First-principles data

compound	symmetry	case	measured	functional	remark	result
4H-Cu	-	(0001)-oriented surface, 6.3 Å thick film	bulk Cu (Fm-3m): band gap = 0 eV (a metal, no gap)	PBE+D4	-	theoretical band gap 0.00 eV
Cu3Pt	Pm-3m	(111) surface, 6.5 Å film	-	DFT-PBE	doubtful	density of states within about 0.2 eV of the Fermi level 0.346 states/eV per atom
Mo	Im-3m	(001) surface, 9.4 Å film	-	DFT-r2SCAN	-	density of states within about 0.2 eV of the Fermi level 0.890 states/eV per atom
orthorhombic Pb2HfTiO6	Amm2, orthorhombic	niobium at the hafnium position (Nb_Hf), site fraction 1/4	-	DFT-PBE	-	lattice constant a 8.065 Å; lattice constant b 5.769 Å; lattice constant c 5.889 Å; mean distance from the doped site to its 6 nearest neighbours 2.025 Å; change in volume per atom -1.547 %
HfVS4	P2/m	-	-	DFT-PBE	doubtful: it includes the strain energy of another functional's geometry	formation energy -1.22 eV/atom
In2GaNAs2	Imm2	(100) surface, 3.9 Å film	-	DFT-r2SCAN	doubtful: it includes the strain energy of another functional's geometry	surface energy 0.37 J/m2
orthorhombic HfSnO4	Cmmm, orthorhombic	(010)-oriented surface, 10.2 Å thick film	-	DFT (LDA)	doubtful: it includes the strain energy of another functional's geometry	surface energy 1.59 J/m2
6R-TaSe2	R3m, rhombohedral	two-dimensional (2D) nanosheet, layer number N = 1	-	PBE+D3(BJ)	-	density of states within about 0.2 eV of the Fermi level 0.609 states/eV per atom
purple plague (AuAl2)	Fm-3m	(111) surface, 6.9 Å film	-	DFT-r2SCAN	-	work function 4.43 eV
monoclinic WMoS3Te	Pm, monoclinic	two-dimensional (2D) nanosheet, layer number N = 1	-	PET-OMat-S+D3(BJ) (machine-learned potential)	-	cleavage energy 0.53 J/m2
rhombohedral InGaZnO4	R3m, rhombohedral	neutral missing gallium atom (v_Ga), periodic cell with 28 atoms	-	DFT-PBE	-	net spin moment of the cell 3 μB; largest spin moment on one atom 0.263 μB
orthorhombic WSnTe4	Imma, orthorhombic	(110)-oriented surface, 11.1 Å thick film	-	r²SCAN+rVV10	doubtful: the cells may differ in a second way, such as a distortion that only some of them made, so their differences needn't come from the stated change	density of states within about 0.2 eV of the Fermi level 0.334 states/eV per atom
tetragonal Zn2GeS4	I-42m, tetragonal	(101)-oriented surface, 9.3 Å thick film	-	HSE06@PBE	-	ionization energy 6.96 eV
trigonal Ga3As2Sb	P3m1, trigonal	tin at the antimony position (Sn_Sb), site fraction 1/4	-	DFT-PBEsol	-	substitution energy 0.51 eV
trigonal Cd2ZnTe3	P3m1, trigonal	(11-20)-oriented surface, 4.6 Å thick film	-	DFT-PBE	-	ionization energy 5.42 eV
trigonal Ga2AsSb	P3m1, trigonal	(11-20)-oriented surface, 8.4 Å thick film	-	vdW-DF2	doubtful: it includes the strain energy of another functional's geometry	surface energy 0.33 J/m2